ordered Hf₁.₅Ti₀.₅CN (Cmmm) by HISS+SOC => theoretical electronic band gap 0.0 eV
In1 S1 Se1 Ti1 (R3m) by HSEsol => theoretical electronic band gap 0.0 eV
intermetallic WPtCu (P4/nmm) by HISS+SOC => theoretical electronic band gap 0.0 eV
scandium niobium oxide ScNbO₄ (C2/m) by HSEsol => theoretical electronic band gap 4.7 eV; vs experimental value: ScNbO4 (monoclinic wolframite-type, P2/c): band gap = 4.8 eV (powder, UV-vis diffuse reflectance)